crystal & symmetry & case & method & remark & result & experiment \\
\hline
palladium & - & +1.6% uniaxial strain along [111], other dimensions held & PBEsol & - & phonon-limited resistivity at 300 K 8 μΩ cm & unstrained Pd (Fm-3m): resistivity 11 μΩ cm (293 K) \\
gallium(II) sulfide & R3m, no. 160 & +1.5% biaxial strain in the (0001) plane & PET-OMat-S+D3(BJ) (machine-learned potential) & - & energy relative to the unstrained cell 4.019 meV/atom; mean in-plane stress, positive in tension 1.991 GPa & - \\
In4 N1 P3 & R3m, no. 160 & +2% biaxial strain in the (0001) plane & r2SCAN & - & lattice constant a 4.102 Å; lattice constant c 39.09 Å; density 4.951 g/cm³; mean distance to the nearest neighbour 2.428 Å; shortest distance from P to its first shell of neighbours 2.529 Å; longest distance from P to its first shell of neighbours 2.555 Å & - \\
Se3 Si1 Sn1 & P2$_{1}$/c, no. 14 & - & DD-r2SCANH & - & calculated band gap 2.5 eV & - \\
C3 Ta4 Ti2 & P31m, no. 157 & - & HSE06 & - & lowest optical phonon at the zone centre (negative if imaginary) 137.5 cm⁻¹ & - \\
Ga1 In1 O3 & R3c, no. 161 & - & HSE06 & - & calculated band gap 3.4 eV & Ga1 In1 O3 (β-Ga2O3 type, C2/m): band gap 3.3 eV (approximate) \\
Mg2NH & R-3m & - & RPA@r2SCAN & - & formation energy -0.6 eV per atom & - \\
Ag1 Na1 Se1 & F$\bar{4}$3m, no. 216 & - & PBEsol & - & lowest optical phonon at the zone centre (negative if imaginary) 88.06 cm⁻¹ & - \\
Br5 Ca1 I1 In2 Pb1 & P1, no. 1 & - & HSE06 & - & bulk modulus 16 GPa & - \\
In1 S2 Sc1 & R$\bar{3}$m, no. 166 & -0.5% biaxial strain in the (0001) plane & HSE06 & - & calculated band gap 0.8 eV & - \\
Ag1 Cu1 & P6$_{3}$/mmc, no. 194 & on the lattice of SnCu & PBEsol & - & lowest optical phonon at the zone centre (negative if imaginary) 55.98 cm⁻¹ & - \\
Au2 In1 Si3 & P$\bar{4}$m2, no. 115 & - & LDA & - & formation energy 0.1 eV per atom & - \\
triclinic magnesium pyrovanadate & - & -0.8% uniaxial strain along [100] & PBEsol & - & energy relative to the unstrained cell 0.252 meV/atom; uniaxial stress, positive in tension -0.841 GPa & - \\
Pd4 W1 & R$\bar{3}$m, no. 166 & - & AM05 & - & density of states within about 0.2 eV of the Fermi level 1.216 states/eV per atom & - \\
Mo1 S3 Te1 Ti1 & P3m1, no. 156 & at 4 GPa & HSE06+D3(BJ) & - & magnetic moment 0.1 μB per atom & - \\
Ga2 Mg3 Rh1 & Immm, no. 71 & - & MACE-MPA-0 (machine-learned potential) & doubtful: it relaxed to a cell whose proportions differ from the given one's by over 8% & volume 18 Å³ per atom & - \\
Ba1 O3 Pd1 & P6$_{3}$/mmc, no. 194 & - & PBEsol & without LO-TO splitting & highest zone-center phonon 598 cm⁻¹ & - \\
At1 H4 N1 & Imm2, no. 44 & - & r2SCAN & - & volume 17 Å³ per atom & - \\
Al1 In1 Li2 Se4 & I$\bar{4}$, no. 82 & - & r2SCAN & - & lowest optical phonon at the zone centre (negative if imaginary) 72.14 cm⁻¹; mean lattice thermal conductivity at 300 K 7.165 W/(m K); lattice thermal conductivity across the c axis at 300 K 6.336 W/(m K); lattice thermal conductivity along the c axis at 300 K 8.822 W/(m K); mean lattice thermal conductivity at 300 K with a single isotope of each element 7.358 W/(m K) & - \\
Ag2 Ca1 Te2 & P$\bar{3}$m1, no. 164 & - & HSE06 & - & calculated band gap 1.8 eV & - \\
tungsten & - & +1% uniaxial strain along [111] & PBEsol & - & volume 16 Å³ per atom & unstrained W (Im-3m): volume 15.85 Å³/atom (diffraction) \\
GaAl3BP5 & R3m & on the lattice of GaAl3BAs5 & SevenNet-l3i5 (machine-learned potential) & - & lowest optical phonon at the zone centre (negative if imaginary) 63.67 cm⁻¹ & - \\
Ru2 Y1 Zn3 & Cmmm, no. 65 & on the lattice of YZn3Co2 & r2SCAN & - & density of states within about 0.2 eV of the Fermi level 0.474 states/eV per atom & - \\
Ta5Cu & Cmmm & - & PBEsol & - & longitudinal speed of sound in a polycrystal 4.187 km/s; transverse speed of sound in a polycrystal 1.937 km/s; elastic Debye temperature 254.1 K & - \\